Q: What does r2SCAN meta-GGA give for orthorhombic Mn<sub>2</sub>Hg<sub>2</sub>S<sub>3</sub>Te in Pmmm (remark: not the ground state)?
A: The atomic volume is 22 A^3/atom.

Q: What does rev-vdW-DF2 give for trigonal Sn<sub>2</sub>Zn<sub>2</sub>SeTe<sub>3</sub> in P3m1?
A: The atomic volume is 35 A^3/atom.

Task: estimate the HSE06 hybrid DFT result for tetragonal Ru<sub>7</sub>Al in I4/mmm.
Answer: atomic volume 13 A^3/atom

Q: What does PET-OMat-S (machine-learned potential) give for orthorhombic ordered CaAl<sub>1.5</sub>Ga<sub>2.5</sub> in Amm2?
A: The atomic volume is 21 A^3/atom.

Task: estimate the DFT (PBEsol) result for tetragonal LaMgBi<sub>2</sub> in I4/mmm.
Answer: atomic volume 29 A^3/atom

Q: What does DFT (PBEsol) give for monoclinic Ba<sub>2</sub>Ca<sub>2</sub>Cu<sub>4</sub>BiSb<sub>3</sub> in Cm?
A: The atomic volume is 25 A^3/atom.

Q: What does r2SCAN meta-GGA give for tetragonal Y<sub>3</sub>O<sub>4</sub>Br in P4/mmm?
A: The atomic volume is 17 A^3/atom.

Task: estimate the DFT (PBEsol) result for monoclinic Sn<sub>4</sub>Ge<sub>2</sub>S<sub>3</sub>Te<sub>3</sub> in Pm.
Answer: atomic volume 26 A^3/atom

Q: What does PET-MAD-S 1.6 (machine-learned potential) give for Cu3ZnAl2 in Immm?
A: The atomic volume is 13 A^3/atom.

Q: What does r2SCAN+rVV10 give for rutile SnO<sub>2</sub> (biaxially strained by -3% in the (100) plane)?
A: The atomic volume is 12 A^3/atom.
When unstrained SnO2 (P42/mnm) is measured, the volume is 11.92 Å³/atom (diffraction).

Q: What does r2SCAN meta-GGA give for cubic ErTl<sub>3</sub> in Pm-3m?
A: The atomic volume is 27 A^3/atom.
Experimentally, it has a volume of 25.32 Å³/atom (diffraction).

Q: What does SevenNet-0 (machine-learned potential) give for orthorhombic Sc<sub>5</sub>BiSe<sub>4</sub> in Immm (biaxially strained by -1% in the (001) plane)?
A: The atomic volume is 22 A^3/atom.